Simulation summary

When Cu2Si2O5 (space group Aea2) is calculated with r²SCAN+U+rVV10, the cell volume per atom is 13.5 Å³ per atom.

When Zr3Mg2CaN6(01-14) surface (space group P-3m1) is calculated with DFT (r2SCAN), the specific surface energy is 1.17 J/m2.

We ran r²SCAN+U on Ga2MnO4 (space group Fd-3m) and found that its net magnetic moment μ is 0.00 μB/atom.

When PdMnTeO6 (space group P312) is calculated with r²SCAN+U, the largest local moment is 2.63 μ_B, the saturation magnetic polarisation Js is 0.00 T and the min(E_non-FM) − EFM is -17 meV per magnetic atom.

When Mg4Se3Cl2 (space group Fdd2) is calculated with r²SCAN+rVV10, the density is 3.52 g/cm3, the energy above the convex hull of competing phases is 17 meV atom⁻¹ and the atomisation energy per atom is 3.71 eV atom⁻¹.

When Si(HPO4)2 (space group P1) is calculated with the RPA on parting layers (on PBEsol's orbitals, with r²SCAN+rVV10's spacing and relaxation), the exfoliation energy per unit area at the RPA level is 28.3 meV Å⁻².

When HfBa2Te4 (space group Pbam) is calculated with r²SCAN+rVV10, the heat of formation is -1.55 eV atom⁻¹.

We ran DFT (r2SCAN) on MoZrO5(130) surface (space group C2/c) and found that its specific surface energy is 0.57 J/m2.

We ran DFT (r2SCAN) on Al6Sc4CaO16 (space group C2/m) and found that its cell volume per atom is 11.6 Å³ per atom.

When the (0001) surface of TaNb2Ga2C2 (space group P63/mmc) is calculated with DFT (r2SCAN), the specific surface energy is 1.54 J/m2.

We ran the study of adsorption in BEEF-vdW (on RPBE's structures) on Pd5Se4(111) surface (space group P2) and found that its BEEF-vdW ensemble uncertainty in the C adsorption energy is 0.22 eV, its BEEF-vdW uncertainty in the adsorption energy of CH3 is 0.17 eV and its BEEF-vdW ensemble uncertainty in the adsorption energy difference between C and CH3 is 0.36 eV.

We ran DFT (r2SCAN) on the (2-1-14) surface of Ba21OSe6S8F12 (space group P-31m) and found that its adsorption energy of the undissociated H2 molecule with the r²SCAN meta-GGA is -0.14 eV.

We ran hybrid DFT (HSE06) on ruarsite (RuAsS) (space group P21/c) and found that its cell volume per atom is 15.9 Å³ per atom.

We ran hybrid DFT (HSE06) on NaLi3Mg4Sb4O16 (space group C2) and found that its calculated direct gap Eg^dir is 4.79 eV.

We ran DFT (r2SCAN) on YCrF6 (space group R-3) and found that its heat of formation is -3.75 eV atom⁻¹.

When NbO5P(100) surface (space group Pna21) is calculated with DFT (r2SCAN), the ionization energy is 8.78 eV.

We ran the study of doping limits (r²SCAN+rVV10, against HSE06's band edges) on ordered Sn0.125Ge0.75Si0.125 (space group I-4) and found that its p-type Fermi-level pinning energy above the valence-band maximum is -1.51 eV and its n-type Fermi-level pinning position below the conduction band edge is -0.43 eV.

We ran r²SCAN+rVV10 on the (20-21) surface of K2Hg (space group P63/mmc) and found that its work function is 2.36 eV.

When GeTa4O12 (space group I-4) is calculated with DFT (r2SCAN), the heat of formation is -2.86 eV atom⁻¹.

When Cd3Bi2OF10 (space group C2) is calculated with DFT (r2SCAN), the electronic dielectric permittivity εel (r2SCAN meta-GGA) is 3.22.

We ran DFT (r2SCAN) on Co6B2As (space group Immm) and found that its net magnetic moment μ is 0.82 μB/atom.

We ran hybrid DFT (HSE06) on Mn2BaAs2 (space group I4/mmm) and found that its calculated direct gap Eg^dir is 1.30 eV and its calculated Eg^SOC is 0.97 eV. Experimentally, Mn2BaAs2 (I4/mmm) has a band gap of 0.86 eV (single crystal, infrared transmission).

We ran r²SCAN+rVV10 on VNbO5 (space group Pmn21) and found that its G is 46 GPa and its E is 124 GPa.

When SnCd3P2Se2 (space group P-4m2) is calculated with hybrid DFT (HSE06), the calculated direct gap Eg^dir is 0.91 eV and the calculated Eg^SOC is 0.85 eV.

When the (011) surface of CaIrIn4 (space group Pmma) is calculated with DFT (r2SCAN), the work function is 3.17 eV.

We ran DFT (r2SCAN) on α-AlLi5O4 and found that its electronic dielectric permittivity εel (r2SCAN meta-GGA) is 2.68.

We ran DFT (r2SCAN) on Zn15Li17N16(041) surface (space group Cmm2) and found that its specific surface energy is 1.12 J/m2.

When Ti6Al2N (space group I4/mmm) is calculated with DFT (r2SCAN), the calculated E_gap is 0.00 eV.

When SiO5S (space group P212121) is calculated with DFT (r2SCAN), the G is 58 GPa and the E is 147 GPa.

When TiScN (space group P4/nmm) is calculated with revTPSS, the net magnetic moment μ is 0.00 μB/atom.

We ran r²SCANh on Be15Mg15Tl2S32 (space group P-4) and found that its calculated Eg^SOC is 1.26 eV, its density is 2.68 g/cm3 and its energy above the convex hull of competing phases is 99 meV atom⁻¹.

When Cu3POSe3(001) surface (space group Cm) is calculated with DFT (r2SCAN), the specific surface energy is 0.22 J/m2.